Computed values

SnZnSb2, thin (110)-oriented layer, around 9 angstroms thick, outermost antimony swapped out for phosphorus by HSE06@PBE -> electron affinity 4.40 eV
In4Sb3As in I-42m, No. 121 by GGA-PBE (remark: doubtful: the cell and its end members may not have kept one structure) -> energy of mixing from InSb and InAs in the I-4m2 structure 3.976 meV/atom
GeSb2Te4, sheet by GGA-PBEsol -> lattice constant a 4.190 Å, height between the outermost atoms 10.91 Å
InBP2 in R3m, neutral B vacancy, 28-atom cell, from the pure elements by LDA (remark: doubtful: it includes the strain energy of another functional's geometry) -> defect formation energy -0.97 eV
AlAs, thin (10-10)-oriented layer, around 14 angstroms thick, outermost arsenic swapped out for nitrogen by HSE -> calculated band gap 1.65 eV
NiPtV(001) in C2/c, No. 15, d_slab = 6.4 Å by AM05 -> work function 5.04 eV
HfZr3C4 in Pm-3m, W substituting for Hf, 1 in 4 by GGA-PBEsol -> density of states within about 0.4 eV of the Fermi level 0.202 states/eV per atom
AlInAs2(11-20) in P3m1, No. 156, d_slab = 10.4 Å by GGA-PBEsol -> electron affinity 4.03 eV
Tl2VCS in P-6m2 by GGA-PBE -> calculated band gap 0.00 eV
SnGeSb2 in R3m, (11-20) surface, 4.8 Å film by LDA -> work function 4.29 eV
Al4Cu3(100) in C2/m, No. 12, d_slab = 13.0 Å by r²SCAN -> density of states within about 0.2 eV of the Fermi level 0.324 states/eV per atom
BaCO3(100) in C2/m, No. 12, d_slab = 6.7 Å by GGA-PBE -> ionization energy 5.34 eV
MnB2 in P6/mmm by HSE03 -> largest spin moment on one atom 3.269 μB; vs experimental value: ordered moment 2.6 μB (powder, for Mn, neutron diffraction)
NbTaN2 in P-6m2, No. 187 by GGA-PBE -> elastic constant C44 224.8 GPa, Poisson's ratio (Hill average) 0.217, longitudinal speed of sound in a polycrystal 7.422 km/s, transverse speed of sound in a polycrystal 4.463 km/s, elastic Debye temperature 662.0 K
AlGaIn2N4 in Pm, No. 6 by HSE06+D3(BJ) -> calculated widest gap near the Fermi level 1.883 eV, calculated gap between filled and empty levels 1.883 eV
α-GeTe in R3m, (11-20) surface, 16.9 Å film by LDA -> ionization energy 4.88 eV